First-principles data

When PtPdSi<sub>2</sub> [P2<sub>1</sub>/m] is calculated with SCAN, the near-Fermi-level density of states (DOS, window half-width ≈ 0.2 eV) is 0.234 states/eV per atom.
When W<sub>7</sub>Mo [P-4m2] (under uniaxial strain of -2% in the [110] direction) is calculated with r²SCAN, the mean transverse strain ε<sub>trans</sub> is 0.684 %.
We ran PBEsol on a sheet of Nb<sub>2</sub>CS<sub>2</sub> (+3% uniaxial strain along the shortest lattice vector) and found that its computed band-gap energy is 0.00 eV.
We ran SevenNet-l3i5 (machine-learned potential) on Ti<sub>3</sub>Nb<sub>3</sub>Al<sub>2</sub>C<sub>4</sub> [P3m1] and found that its average volume per atom is 13.2 Å³/atom.
We ran HSE06@PBE on SnSi2O6 [C222] (+1.2% uniaxial strain along [010]) and found that its computed band-gap energy is 5.13 eV.
We ran PBE+D3(BJ) on WMo<sub>3</sub>S<sub>3</sub>Se<sub>5</sub> [P3m1] and found that its computed minimum vertical band gap is 1.462 eV.
When In<sub>2</sub>Al<sub>2</sub>N<sub>3</sub>Sb [P3m1] (under 0.5 GPa pressure) is calculated with LDA, the computed band-gap energy is 0.00 eV.
When InGaS2 [P-6m2] is calculated with HSE06@PBE, the computed minimum vertical band gap is 1.911 eV.
We ran PBEsol on L12 TaIr<sub>3</sub> [Pm-3m] and found that its near-Fermi-level density of states (DOS, window half-width ≈ 0.2 eV) is 0.370 states/eV per atom and its average electron speed at the Fermi level is 5.988 10⁵ m/s.
We ran PBE on GaAlAsSb [P3m1] (under uniaxial strain of +0.8% in the [0001] direction) and found that its mean transverse strain ε<sub>trans</sub> is -0.132 %.
We ran PBE on CaNi<sub>2</sub>Si<sub>2</sub> [I4/mmm] and found that its average volume per atom is 15.5 Å³/atom.
We ran PET-MAD-S 1.6 (machine-learned potential) on NbCr2Si6 [C222] (+1% biaxial strain in the (001) plane) and found that its average volume per atom is 12.8 Å³/atom.
When Sn<sub>4</sub>C<sub>3</sub>Ge [P-43m] is calculated with PBE, the E<sub>f</sub> is 0.79 eV per atom.
When CdZnSn<sub>2</sub>O<sub>6</sub> [R3] is calculated with PBEsol (remark: doubtful), the direction-averaged optical dielectric constant is 4.930 and the mean long-wavelength refractive index is 2.220.
When zinc-blende ZnS ((111) plane strained biaxially by -1%) is calculated with WC, the strain energy per atom is 1.604 meV per atom and the average in-plane stress (σ<sub>xx</sub> + σ<sub>yy</sub>)/2 (tensile > 0) is -1.387 GPa.
When InGaN<sub>2</sub> [P4/mmm] is calculated with PBEsol (remark: doubtful), the near-Fermi-level density of states (DOS, window half-width ≈ 0.2 eV) is 0.106 states/eV per atom.
When cubic perovskite SrNbO3 [Pm-3m] is calculated with PBE (remark: doubtful), the near-Fermi-level density of states (DOS, window half-width ≈ 0.2 eV) is 0.251 states/eV per atom.
When orthorhombic YCrO<sub>3</sub> is calculated with PBE (remark: not the ground state), the direction-averaged hole mass m<sub>h</sub> (harmonic mean) is 2.391 m_e and the largest atomic spin magnetic moment is 2.759 μB. Experimentally, YCrO3 (Pnma) has an ordered moment of 3 μB (orthorhombic perovskite, for Cr, neutron diffraction).
When CoGe [F-43m] is calculated with PBE, the near-Fermi-level density of states (DOS, window half-width ≈ 0.2 eV) is 0.671 states/eV per atom, the average electron speed at the Fermi level is 4.829 10⁵ m/s and the relative energy E<sub>rel</sub> (reference: P213 structure) is 694.7 meV per atom.
We ran PBEsol on Ba<sub>2</sub>ZrTiO<sub>6</sub> [P4/mmm] ((100) plane strained biaxially by +0.5%) and found that its strain energy per atom is 0.645 meV per atom and its average in-plane stress (σ<sub>xx</sub> + σ<sub>yy</sub>)/2 (tensile > 0) is 1.736 GPa.
When HfTi<sub>2</sub>Nb<sub>2</sub>N<sub>5</sub> [R3m] is calculated with SevenNet-0 (machine-learned potential) (remark: without LO-TO splitting), the highest Γ-point phonon frequency is 552 1/cm.
When KRbInCuCl<sub>6</sub> [F-43m] is calculated with r²SCAN, the average volume per atom is 25.5 Å³/atom.
When Ti<sub>9</sub>Nb [P-6m2] (under 5 GPa pressure) is calculated with r²SCAN, the lattice constant a is 2.890 angstrom, the c lattice constant is 23.18 angstrom, the density ρ is 5.188 g/cm³, the average nearest-neighbor distance is 2.832 angstrom, the minimum distance from Nb to its nearest neighbors is 2.890 angstrom and the longest Nb bond length in the first coordination shell is 2.940 angstrom.
We ran r²SCAN on SiSe<sub>2</sub> [P3<sub>2</sub>21] and found that its average volume per atom is 25.7 Å³/atom. Experimentally, SiSe2 (Ibam) has a volume of 28.28 Å³/atom (diffraction).
We ran PBEsol on ZrNF [F-43m] (under uniaxial strain of -0.5% in the [001] direction) and found that its average volume per atom is 11.4 Å³/atom.
We ran WC on PtSb [Fm-3m] and found that its near-Fermi-level density of states (DOS, window half-width ≈ 0.2 eV) is 0.475 states/eV per atom and its average electron speed at the Fermi level is 11.36 10⁵ m/s.
When Ba<sub>2</sub>TiSnO<sub>6</sub> [Pmm2] (in the unit cell of Pb<sub>2</sub>TiSnO<sub>6</sub>) is calculated with HSE06, the computed minimum vertical band gap is 4.387 eV.
We ran PBE on Sr<sub>2</sub>ZrTiO<sub>6</sub> [P4/mmm] and found that its density ρ is 5.063 g/cm³, its average nearest-neighbor distance is 2.157 angstrom, its lattice constant a is 4.079 angstrom, its c lattice constant is 8.088 angstrom and its average of the 12 shortest interatomic distances from the Sr site is 2.877 angstrom.
When Al<sub>2</sub>SeS [Pmn2<sub>1</sub>] is calculated with PBE, the average volume per atom is 25.5 Å³/atom.
When Co2PtPd [Cmmm] (+2% uniaxial strain along [001]) is calculated with PBE, the magnetization M is 1.14 μ_B/atom.
When Ga<sub>2</sub>TeSe [R3m] ((0001) plane strained biaxially by -2%) is calculated with SevenNet-0+D3(BJ) (machine-learned potential), the average volume per atom is 26.2 Å³/atom.
We ran PBE on CuAuO<sub>2</sub> [R-3m] (under 6 GPa pressure) and found that its magnetization M is 0.28 μ_B/atom.